| formula | space group | case | lab value | method | result |
|---|---|---|---|---|---|
| PbSe | Cmcm | - | PbSe (Fm-3m): density 8120 kg/m³ | rev-vdW-DF2 | lattice constant a 4.280 Å; lattice constant b 11.99 Å; lattice constant c 4.474 Å; density 8.278 g/cm³; mean distance to the nearest neighbour 2.847 Å; shortest distance from Pb to another atom 2.847 Å |
| SiSn | No. 225 | - | - | PBE | formation energy 0.35 eV per atom |
| PdSn4 | No. 68 | (100)-plane biaxial strain: -2.25% | - | PBE | density of states within about 0.2 eV of the Fermi level 0.347 states/eV per atom; energy relative to the unstrained cell 8.042 meV/atom; mean in-plane stress, positive in tension -2.342 GPa |
| Cr3Si-type V3Ge | - | - | a = 4.763 Å (A15) | PBE | density 6.888 g/cm³; mean distance to the nearest neighbour 2.457 Å; lattice constant a 4.773 Å; mean distance from the Ge site to its 12 nearest neighbours 2.668 Å |
| InGaAl2Sb4 | No. 115 | - | - | PET-OMat-S (machine-learned potential) | shear modulus (Hill average) 24.21 GPa; Young's modulus (Hill average) 61.25 GPa; elastic constant C11 79.36 GPa; elastic constant C12 16.97 GPa; elastic constant C13 33.13 GPa; elastic constant C33 66.04 GPa |
| PdAuSn4Sb4 | C222 | +1.2% uniaxial strain along [010] | - | PBEsol | lattice constant a 6.409 Å; lattice constant b 11.93 Å; lattice constant c 6.497 Å; density 8.459 g/cm³; mean distance to the nearest neighbour 2.819 Å; shortest distance from Au to its first shell of neighbours 2.895 Å |
| L21 Ni2MnIn | - | (001)-plane biaxial strain: -0.8% | unstrained Ni2MnIn (Fm-3m): saturation moment per atom 1.1 μB | PW91 | magnetic moment 1.08 μB per atom |
| B4As3Sb | Cm | - | - | AM05 | calculated smallest direct gap 1.400 eV |
| TaW3O8 | No. 47 | (100)-plane biaxial strain: -1.5% | - | PBEsol | density of states within about 0.4 eV of the Fermi level 0.394 states/eV per atom; energy relative to the unstrained cell 10.17 meV/atom; mean in-plane stress, positive in tension -9.463 GPa |
| D0a NbNi3 | - | (001)-plane biaxial strain: -2% | unstrained NbNi3 (Pmmn): volume 12.44 Å³/atom (diffraction) | PET-MAD-S 1.6 (machine-learned potential) | volume 11.8 Å³ per atom |
| Sr2ZrNbO6 | Pmm2 | on the lattice of Sr2ZrPbO6 | - | SCAN | calculated band gap 0.00 eV |
| BiSbTe3 | - | atomically thin sheet, ε_biax = +3.2% in plane | - | LDA | mean distance to the nearest neighbour 3.027 Å; height between the outermost atoms 7.165 Å; shortest distance from Te to its first shell of neighbours 2.962 Å; longest distance from Te to its first shell of neighbours 3.206 Å |
| Hf2N2O | C2/c | -2% biaxial strain in the (001) plane | - | HSE06 | calculated smallest direct gap 3.285 eV |
| Ta3VTe8 | No. 156 | - | - | PBEsol | density of states within about 0.4 eV of the Fermi level 0.669 states/eV per atom; spin polarisation near the Fermi level -5.91 %; largest spin moment on one atom 0.778 μB |
| Sn2ZrTiO6 | No. 99 | - | - | revPBE | volume 15.0 Å³ per atom |
| MgP2SnS6 | - | atomically thin sheet, ε_biax = -1.6% in plane | - | r2SCAN | calculated smallest direct gap 2.632 eV |